Computed values

compound  symmetry  system  theory  remark  top zone-centre optical mode [cm⁻¹]  lab value
AlScCs2Te4  No. 5  +3% biaxial strain in the (001) plane, other dimensions held  DFT (r2SCAN)  without LO-TO splitting  336  -
CdLa  No. 63  -  SG4  without LO-TO splitting  143  -
Sn2SiS2Se4  No. 156  -  HSE06+D3  without LO-TO splitting  468  -
W2TaZrGe2  No. 99  on the lattice of ZrTaV2Ge2  PET-OMat-S (machine-learned potential)  without LO-TO splitting  290  -
ZrGeO4  Cmmm  +1.5% biaxial strain in the (001) plane  DFT (r2SCAN)  without LO-TO splitting  777  unstrained ZrGeO4 (I41/a): highest zone-centre phonon = 802 cm⁻¹ (powder, Raman spectroscopy)
NiIr  No. 221  on the lattice of IrAl  DFT (r2SCAN)  without LO-TO splitting  194  -
wurtzite ZnO  No. 186  -1.5% biaxial strain in the (10-10) plane  DFT (r2SCAN)  without LO-TO splitting  549  unstrained ZnO (P63mc): highest zone-centre phonon = 551.7 cm⁻¹ (single crystal, 10 K, inelastic neutron scattering)
Ba2SiO4  No. 70  on the lattice of Sr2SiO4  DFT (PBEsol)  without LO-TO splitting  956  unstrained Ba2SiO4 (Pnma): highest zone-centre phonon = 910 cm⁻¹ (powder, Raman)
TaKF6  No. 225  on the lattice of RbTaF6  DFT (r2SCAN)  without LO-TO splitting  679  -
cotunnite-type PbBr2  -  at 4 GPa  DFT (PBEsol)  without LO-TO splitting  156  -
Al6CuRu  No. 225  -  DFT (LDA)  without LO-TO splitting  397  -
HfSH2  No. 166  -  r2SCAN+D3(BJ)  without LO-TO splitting  1417  -
NbAs  No. 109  +2% biaxial strain in the (110) plane, other dimensions held  CHGNet 0.3.0 (machine-learned potential)  without LO-TO splitting  148  NbAs (I41md): highest zone-centre phonon = 268 cm⁻¹ (at room temperature, by Raman spectroscopy, on a single crystal)
RhW3  No. 221  -  SevenNet-l3i5 (machine-learned potential)  without LO-TO splitting  173  -
SnGaAgSe4  No. 82  -  DFT (r2SCAN)  without LO-TO splitting  245  -
SnCa2Te3  No. 164  -  optB88-vdW  without LO-TO splitting  217  -
ordered Mg0.5Zn0.5Se0.75Te0.25  No. 6  -  PET-OMAD-S (machine-learned potential)  without LO-TO splitting  300  -
Sr4YSc7O16  Pm  at 8 GPa  DFT (PBEsol)  without LO-TO splitting  677  -
YZnGa  P63mc  at 8 GPa  HSE12  without LO-TO splitting  244  -
chalcopyrite InAgTe2  -  -0.8% biaxial strain in the (100) plane  DFT (r2SCAN)  without LO-TO splitting  165  unstrained InAgTe2 (I-42d): highest zone-centre phonon = 168 cm⁻¹ (far-infrared reflectivity)
LiYTe2  P-3m1  -  SG4  without LO-TO splitting  311  -
Ga2HgSe4  No. 111  -  DFT (LDA)  without LO-TO splitting  267  -
Pd3O8  No. 148  on the lattice of Ni3O8  DFT (r2SCAN)  without LO-TO splitting  889  -
Sn3Si7  I-4m2  -1.5% biaxial strain in the (001) plane, other dimensions held  DFT (r2SCAN)  without LO-TO splitting  484  -
TiWSeTe3  P3m1  -  r2SCAN+rVV10  without LO-TO splitting  298  -
LuHBr2  P63/mmc  -  rVV10  without LO-TO splitting  1124  -
AlGaYLa  No. 216  -  HSE12  without LO-TO splitting  241  -
SnCaS2  No. 123  -  WC  without LO-TO splitting  232  -
Cu3SeF2  Immm  on the lattice of Ag3SeF2  SevenNet-0 (machine-learned potential)  doubtful: it relaxed to a cell whose proportions differ from the given one's by over 8%; without LO-TO splitting  271  -
Sn4STe3  R-3m  -  DFT (LDA)  without LO-TO splitting  187  -
CoGe2  Cmce  -1.5% biaxial strain in the (100) plane  DFT (r2SCAN)  without LO-TO splitting  301  -
AgCu3Cl4  No. 121  +1.6% biaxial strain in the (001) plane, other dimensions held  DFT (PBEsol)  without LO-TO splitting  238  -